Simulation summary

SevenNet-0 (machine-learned potential) run on NSeTi3 (space group Cmcm) finished: average volume per atom = 13.8 Å³/atom
SevenNet-l3i5 (machine-learned potential) run on B2 AlY finished: average volume per atom = 23.4 Å³/atom
r2SCAN meta-GGA run on CuIn3La3Pt2 (space group P-62m) finished: average volume per atom = 23.8 Å³/atom
GGA-PBEsol run on O10P2TaV (space group P4mm) finished: average volume per atom = 11.6 Å³/atom
PET-OMAD-S (machine-learned potential) run on MgTaRh2 (space group I4/mmm) finished: average volume per atom = 15.0 Å³/atom
EAM (force field) run on Al6Ta3W2 (space group Cmmm) (remark: doubtful: it relaxed to a cell whose proportions differ from the given one's by over 8%) finished: average volume per atom = 17.8 Å³/atom
PET-OMAD-S (machine-learned potential) run on Sb4In2Se7SCl2 (space group P1) finished: average volume per atom = 24.3 Å³/atom
PET-MAD-S 1.6 (machine-learned potential) run on B12C2LiNa (space group Pm) finished: average volume per atom = 7.7 Å³/atom
GGA-PBEsol run on TaV5N10 (space group Cm) finished: average volume per atom = 10.8 Å³/atom
HSE06 hybrid DFT run on AsBiNi4Sb2Zr3 (space group I222) finished: average volume per atom = 19.5 Å³/atom
GGA-PBEsol run on TaNbFe2Co2Ga2 (space group P-4m2) finished: average volume per atom = 12.6 Å³/atom
HISS+SOC run on Mg3Y2Au2 (space group Cmmm) finished: average volume per atom = 24.2 Å³/atom
GGA-PBEsol run on Mn2NbZr (space group Fm-3m) finished: average volume per atom = 14.6 Å³/atom
PET-OMat-S+D3(BJ) (machine-learned potential) run on Ag2HgS3SiTe (space group Cm) finished: average volume per atom = 23.6 Å³/atom
r2SCAN+SOC run on TaIrSi (space group Pnma) finished: average volume per atom = 14.6 Å³/atom; vs experimental value: volume 14.64 Å³/atom (diffraction)
r2SCAN meta-GGA run on CoGe4Nb4Pt3 (space group Pm) finished: average volume per atom = 15.5 Å³/atom